Simulation summary

crystal, symmetry, case, theory, remark, result, measured
FePdAl2, P4/mmm, in the FeNiAl2 lattice, r²SCAN-L, -, density of electronic states g(E) within roughly 0.2 eV on either side of the Fermi level 0.217 states/eV per atom; Fermi velocity averaged over the Fermi surface 6.051 10⁵ m/s, -
Hf2Zr6ON, P4/mmm, "P4/mmm configuration, 33% heteroatomic pairs", DFT-PBEsol, -, average volume per atom 18.1 Å³/atom, -
IrCu4Ag, P3m1, uniaxial strain ε = +3% along [11-20], DFT-PBEsol, -, ΔE vs. the undeformed cell 4.953 meV atom⁻¹; stress along the uniaxial loading direction (positive for tension) 4.216 GPa, -
C10H12N2O8S2, P-1, "(001) biaxial strain, ε = +1%", rVV10, -, calculated bandgap 3.34 eV, -
Dy2CuGa, P4/mmm, uniaxial strain ε = -2.25% along [001], DFT-HSE06, not the ground state, average volume per atom 21.9 Å³/atom, -
Bi2Se3, P31c, "+2% biaxial strain parallel to (10-10), zero out-of-plane strain", revM06, -, calculated bandgap 2.76 eV, "unstrained Bi2Se3 (tetradymite, R-3m): band gap = 0.27 eV (298 K)"
stannite Cu2ZnSiS4, I-42m, -, DFT-PBEsol, -, directional harmonic mean hole mass ⟨1/mh*⟩⁻¹ 0.486 m0; median optical transition energy 5.213 eV, -
LaLuSi2, Amm2, -, HSEsol, -, calculated bandgap 0.00 eV, -
Sn2ZrSSe5, P3m1, -, rev-vdW-DF2, -, me* 0.41 m0, -
Sb2SeTe2, R3m, -, DFT-HSE06, -, "calculated direct gap Eg,dir 0.492 eV", "Sb2SeTe2 (R-3m): band gap = 0.34 eV (296 K, optical transmission)"
CuPS3, P42/mnm, at 2 GPa, DFT-PBEsol, -, average volume per atom 19.0 Å³/atom, -
CoPt3Al2, P4mm, -, DFT-r2SCAN, doubtful, spin polarization near the Fermi level -28.58 %; largest atomic spin magnetic moment 1.371 μ_B, -
MnZnGa4O8, F-43m, "(111) biaxial strain, ε = -1%", DFT-r2SCAN, -, me* 0.26 m0, -
ordered ZnS0.25Te0.75, R3m, -, DFT-PBEsol, -, formation energy from the elements -0.45 eV per atom, -
Sc6Al2O, Fm-3m, -, DFT (LDA), -, density of electronic states g(E) within roughly 0.2 eV on either side of the Fermi level 0.886 states/eV per atom, -
Gd2Co2B3C, P1, 6 GPa, DFT-PBEsol, -, longest Gd bond length in the first coordination shell 3.069 Å; volumetric strain -3.633 %, -
SnS2O6, P-3m1, -, optB88-vdW, doubtful, directional harmonic mean hole mass ⟨1/mh*⟩⁻¹ 2.475 m0, -
ScCu3P2, P-3m1, -, r²SCAN+rVV10+SOC, -, calculated bandgap 0.00 eV, -
PtNiAl2, I-4m2, -, HSE03, -, density of electronic states g(E) within roughly 0.2 eV on either side of the Fermi level 0.184 states/eV per atom; Fermi velocity averaged over the Fermi surface 9.706 10⁵ m/s; ΔE (vs. Fm-3m phase) 60.76 meV atom⁻¹, -
Mo2Re2S3Te5, P3m1, 1 GPa, rVV10, -, density of electronic states g(E) within roughly 0.4 eV on either side of the Fermi level 0.496 states/eV per atom; spin polarization near the Fermi level 3.53 %; largest atomic spin magnetic moment 0.183 μ_B, -
BaSb3, P2_1/c, "(001) biaxial strain, ε = -3.6%", DFT-HSE06, -, "calculated direct gap Eg,dir 1.000 eV; ΔE vs. the undeformed cell 13.53 meV atom⁻¹; average in-plane normal stress (+ tensile, − compressive) -1.654 GPa", -
Ti2ZrMoTe8, P2/m, -, HSEsol, -, net magnetic moment μ 0.21 μ_B/atom, -
La2NiVO6, R-3, 3 GPa, DFT-HSE06, -, net magnetic moment μ 0.10 μ_B/atom, -
ordered PbS0.75Te0.25, Cmmm, -, DFT-r2SCAN, -, average volume per atom 28.7 Å³/atom, -